r2SCAN+rVV10 predicts that HgZn₂Se₃ [Imm2] (temperature: 300) has a LTC in the direction of easiest heat flow at 300 K from the phonon Boltzmann equation at the r2SCAN level of 2.71 W/m·K, a lattice contribution to the thermal conductivity at 300 K (directional average, single isotope per element, r2SCAN + BTE) of 2.16 W/m·K, a 4ph scattering rate Γ_4ph normalised by the total rate for heat-carrying modes at 300 K (BTE with r2SCAN force constants) of 29.9 %, a phonon mean free path at 50% cumulative lattice thermal conductivity at 300 K (BTE, r2SCAN) of 25.7 nm, an aa component of the lattice thermal conductivity tensor at 300 K (BTE with r2SCAN force constants) of 2.71 W/m·K and a κL along c at 300 K (r2SCAN-BTE) of 2.03 W/m·K.
r2SCAN+U gives Na₃Co₂AlO₆ [C2/m] (remark: without LO-TO splitting) a top zone-centre optical mode of 630 cm^-1.
Boltzmann transport in two models of scattering (r2SCAN's bands fitted to HSE06's, with spin-orbit coupling) predicts that Ga₄SnSb₂Se [I4̄] (temperature: 600, bands: hse06, doping: 19) has a two-signed thermoelectric power at T = 600 K of -190 μV/K.
DFT-r2SCAN predicts that Ti₃ZnO [P4/mbm] has a calculated density of 5.51 g/cm^3, an E_hull (compound itself excluded from the hull) of 42 meV atom⁻¹, an E_coh per atom of 4.93 eV per atom and a Fermi-level density of states of 0.45 per eV per atom.
Boltzmann equation in r2SCAN, with Sr's mass set to 40.1 predicts that Sr₃MoO₆ [R3̄] (temperature: 300, mass of: Sr, mass: 40.1) has an average lattice thermal conductivity at 300 K (BTE, r2SCAN) with the atomic mass of one element changed of 5.28 W/m·K, a largest eigenvalue of κ_lat (r2SCAN, phonon BTE, T = 300 K, one element's mass altered) of 5.49 W/m·K, a κ_lat along the lowest-conductivity axis (T = 300 K, BTE, r²SCAN, mass of one atomic species changed) of 4.88 W/m·K, a lattice thermal conductivity anisotropy κ_max/κ_min at 300 K with one element's mass changed (BTE, r2SCAN) of 1.13, an isotopically pure average lattice thermal conductivity at 300 K (r2SCAN, BTE, one element's mass changed) of 5.31 W/m·K and an average frequency-normalised phonon broadening at 300 K from Boltzmann transport in r2SCAN with a modified mass for one element of 2.14 %.
r2SCAN+U gives Ba₂CaCoNb₂F₁₄ [C2/c] (remark: the magnetic order is undecided) a site magnetic moment (max.) of 2.60 μB, a magnetization of 0.04 T and an energy change from FM to the most stable non-FM ordering of -16 meV per magnetic atom.
Ziman's formula (on r2SCAN's electron-phonon coupling, with PBEsol's spin-orbit correction) predicts that CrB-type ThRu has a temperature coefficient of the phonon-limited resistivity at 300 K (r2SCAN, with any spin-orbit correction) of 0.345 % per K.
r2SCAN+rVV10 predicts that the (110) surface plane of kesterite Ag₂ZnSiS₄ has an E_surf of 0.7 J/m^2.
r2SCAN0 gives Na2O [Fm-3m] an optical permittivity ε_opt of 2.54, a lowest zone-centre optical mode frequency of 250 cm^-1 and a top of the phonon spectrum at Γ with the LO–TO correction applied of 477 cm^-1.
DFT-r2SCAN gives Sc3SeS2 [Immm] a rigidity modulus of 54 GPa and a Young's modulus E of 138 GPa.
r2SCANh gives Tl₂Te₃O₇ [P1̄] a volume of 18 A^3/atom.
r2SCAN+rVV10 gives the (211) surface plane of K₂MgGeTe₄ [I4̄2m] (remark: may be polar) an E_surf of 0.4 J/m^2.
DFT-r2SCAN gives Rb₃Ag₃P₂ [R3̄m] a LTC in the direction of easiest heat flow at 300 K from the phonon Boltzmann equation at the r2SCAN level of 0.74 W/m·K.
r2SCAN+rVV10, for the best-conducting or the mean polarisation predicts that InGeBi [Pnma] has a lowest plasmon energy (best-conducting or mean polarization) of 13.49 eV.
DFT-r2SCAN predicts that Cu3VSe2S2 [Cmm2] has a calculated density of 4.69 g/cm^3, an E_hull (compound itself excluded from the hull) of -1 meV atom⁻¹ and an E_coh per atom of 4.06 eV per atom.
r2SCAN+rVV10 gives the (010) surface plane of ordered Sb₂Te₁.₅Se₁.₅ [Cm] (remark: perhaps lowered by a distortion) an E_surf of 0.4 J/m^2.
DFT-r2SCAN predicts that Li₄Ca₃P₄ [Immm] has an aa component of the lattice thermal conductivity tensor at 300 K (BTE with r2SCAN force constants) of 6.05 W/m·K, a κL along b at 300 K (r2SCAN, phonon BTE) of 4.06 W/m·K, a κL along c at 300 K (r2SCAN-BTE) of 3.37 W/m·K, a phonon mean free path at 50% cumulative lattice thermal conductivity at 300 K (BTE, r2SCAN) of 18.0 nm, a lattice contribution to the thermal conductivity at 300 K (directional average, single isotope per element, r2SCAN + BTE) of 4.60 W/m·K and a 4ph scattering rate Γ_4ph normalised by the total rate for heat-carrying modes at 300 K (BTE with r2SCAN force constants) of 8.8 %.
DFT-r2SCAN gives Sc₈C₂N₃ [C2/m] a magnetic moment per atom of 0.2 Bohr magnetons per atom.
DFT-HSE06 predicts that AlSiCN [P3m1] has a magnetic moment per atom of 0.0 Bohr magnetons per atom.
DFT-HSE06 gives BaSrPb₂O₆ [Pmc2₁] a theoretical minimum direct band gap of 1.09 eV.
DFT-r2SCAN gives CdZn2S3 [Cc] an aa component of the lattice thermal conductivity tensor at 300 K (BTE with r2SCAN force constants) of 11.09 W/m·K, a κL along b at 300 K (r2SCAN, phonon BTE) of 9.83 W/m·K, a κL along c at 300 K (r2SCAN-BTE) of 10.74 W/m·K, a phonon mean free path at 50% cumulative lattice thermal conductivity at 300 K (BTE, r2SCAN) of 228.4 nm, a lattice contribution to the thermal conductivity at 300 K (directional average, single isotope per element, r2SCAN + BTE) of 10.85 W/m·K and a r2SCAN four-phonon scattering fraction for heat-carrying modes at 300 K of 17.4 %.
Experimentally, Sr3Al2O6 (phase not stated) has a refractive index of 1.728 (at 589 nm). HSE06, of the electrons alone, at long wavelengths predicts that Sr₃Al₂O₆ [C2/c] has a Δn of 0.005 and a refr. index of 1.738.
In the lab, BaCu2Se2 (Pnma) shows an optical gap of 1.8 eV (roughly, at room temperature, by optical transmission and diffuse reflectance, on a polycrystal). DFT-HSE06 predicts that BaCu2Se2 [Pnma] has a theoretical energy band gap of 1.7 eV.
DFT-r2SCAN predicts that Au5Si2 [Cmcm] has a magnetic moment per atom of 0.0 Bohr magnetons per atom.